{"compound": "alpha-V2O5", "space_group": "Pmmn", "method": "PBEsol", "V/N [A^3/atom]": 12.6, "measured": "volume 12.80 Å³/atom (292 K, diffraction)"}
{"compound": "Ti4PtNi3Si4", "space_group": "Pm", "system": "-1.2% biaxial strain in the (001) plane", "method": "r2SCAN", "E(ε) − E(0) [meV atom⁻¹]": 4.434, "average in-plane normal stress (+ tensile, − compressive) [GPa]": -4.452}